| compound | symmetry | method | volume [Å³ per atom] | experiment |
|---|---|---|---|---|
| CaLaFeO4 | C2221 | r2SCAN+U | 13.1 | - |
| promethium fluoride | I4/mmm | DFT-r2SCAN | 11.3 | - |
| Ba4Nd2Cd3Se10 | Cmc21 | r2SCAN+rVV10 | 29.8 | - |
| CaCu5P2 | Immm | DFT-r2SCAN | 14.2 | - |
| SrAgAlF6 | P-31c | DFT-r2SCAN | 13.8 | - |
| ordered Hg0.5Zn0.5Br2 | I41/a | r2SCAN+rVV10 | 30.4 | - |
| Mg6IrZn | I4/mmm | DFT-r2SCAN | 18.7 | - |
| ordered ScMg1.5Zn1.5 | Pm | DFT-r2SCAN | 18.9 | - |
| Ni6In2N | Fm-3m | DFT-r2SCAN | 11.9 | - |
| Sr2IrN2 | I4/mmm | DFT-r2SCAN | 19.1 | - |
| Y3InO6 | Cmc21 | DFT-r2SCAN | 13.8 | - |
| SnC5ONH4SCl | P-1 | r2SCAN+rVV10 | 13.5 | volume 13.88 Å³/atom (150 K, diffraction) |
| Ni2RhIr2 | C2/m | DFT-r2SCAN | 12.7 | - |
| K3CeY2Se6 | C2/m | r2SCAN+rVV10 | 29.4 | - |
| Cs2InNpBr6 | Pmmn | r2SCAN+U | 44.6 | - |
| C14H12ClIN2O4 | P-1 | r2SCAN+rVV10 | 10.9 | - |
| Tl3PaU2Te6 | C2/m | r2SCAN+rVV10 | 34.7 | - |
| YCu2As2O4Te2 | C2/m | DFT-r2SCAN | 17.9 | - |
| MgAg6Sn | P4/mmm | DFT-r2SCAN | 18.1 | - |
| FrPu2Cl7 | Cmmm | r2SCAN+rVV10 | 32.9 | - |
| MgCo6SbAs3 | P-6m2 | DFT-r2SCAN | 13.8 | - |
| CeScBr6 | P-31m | r2SCAN+rVV10 | 34.8 | - |
| RbBa2NpS5 | Immm | r2SCAN+rVV10 | 31.6 | - |
| V5Mn4Ru | P4/mmm | DFT-r2SCAN | 13.3 | - |
| Au3In2Si | Cmcm | DFT-r2SCAN | 20.4 | - |
| Pr2(HPO3)3·H2O | P21/c | DFT-r2SCAN | 12.1 | volume 11.94 Å³/atom (diffraction) |
| CaAl2Te4 | Cccm | r2SCAN+rVV10 | 31.5 | - |
| Ba3Si | Pnma | r2SCAN+rVV10 | 44.0 | - |
| Ni6GeB2 | Immm | DFT-r2SCAN | 9.7 | - |
| Sr4Ag | I4/m | DFT-r2SCAN | 45.0 | - |
| Hf5Pd3 | P4/mmm | DFT-r2SCAN | 19.1 | - |
| Sc3Pd2Al9 | Immm | DFT-r2SCAN | 17.2 | - |